rhombohedral CsSbTe₂ in R3m was studied in r2SCAN, where its enthalpy of formation equals -0.61 eV per atom. trigonal SrZn₂F₆ in P3̄1m (uniaxial [11̄00] strain of -2%) was studied in r2SCAN, where its strain averaged over the two transverse directions equals 0.815 %. Within PBEsol, rhombohedral YCd₂SbO₆ in R3 is found to have a c13 of 108.0 GPa, a c33 of 184.9 GPa, a c44 of 70.39 GPa, a Hill-averaged Poisson ratio of 0.315, a v_L (polycrystal) of 5.987 km/s and a transverse sound velocity v_t of the polycrystalline aggregate of 3.109 km/s. Within r2SCAN, TaWMo2N4 in P-3m1 (at 6 GPa) is found to have a lattice parameter a of 2.838 Å, a lattice constant c of 11.51 Å, a calculated density of 12.68 g cm⁻³, an average distance from each atom to its closest neighbor of 2.162 Å, a minimum distance from Ta to its nearest neighbors of 2.234 Å and a longest Ta–X distance (X = first-shell neighbor) of 2.234 Å. Within HSE06, trigonal PbAl₂ZrO₆ in P3̄m1 is found to have a computed minimum direct band gap of 2.368 eV. Within r2SCAN, trigonal KNaTiF₆ in P312 (remark: without LO-TO splitting) is found to have a highest Γ-point phonon frequency of 596 1/cm. Tl2Ti2O7 in C2/m was studied in SevenNet-0 (machine-learned potential), where its average volume per atom equals 15.1 Å3/atom. orthorhombic Cu₃Zn₅ in Cmmm was studied in HSE06, where its computed energy band gap equals 0.00 eV. Within r2SCAN, rhombohedral InGaAl₂N₄ in R3̄m is found to have a lattice parameter a of 2.999 Å, a lattice constant c of 29.66 Å, a calculated density of 6.352 g cm⁻³, an average distance from each atom to its closest neighbor of 2.094 Å, a minimum distance from Al to its nearest neighbors of 2.054 Å and a longest Al–X distance (X = first-shell neighbor) of 2.072 Å. monoclinic SnClI in C2/m was studied in LDA, where its highest Γ-point phonon frequency of the simulation cell equals 202.9 1/cm. monoclinic MgCd₂HgSeTe₃ in Cm was studied in mBJ, where its hole effective mass m_h* harmonically averaged over directions equals 0.379 m0. trigonal NaInRuH₆ in P312 was studied in PBEsol (remark: without LO-TO splitting), where its highest Γ-point phonon frequency equals 1976 1/cm. trigonal NbTi₅C₆ in P3̄m1 (uniaxial [0001] strain of -1.5%) was studied in PET-MAD-S 1.6 (machine-learned potential) (remark: without LO-TO splitting), where its highest Γ-point phonon frequency equals 711 1/cm. orthorhombic Cd₂Mg₂S₃Se in Pmm2 was studied in PET-MAD-S 1.6 (machine-learned potential), where its lowest Γ-point phonon frequency excluding acoustic modes (imaginary reported as negative) equals 46.91 1/cm. Within HSE06, trigonal AlGa₃P₃Sb in P3m1 is found to have a computed energy band gap of 0.49 eV. Within rev-vdW-DF2, rhombohedral PtTe in R3̄m (uniaxial [11̄00] strain of +1.2%) is found to have a computed energy band gap of 0.00 eV. Experiment gives unstrained PtTe (R-3m) a band gap of 0 eV (a metal, no gap).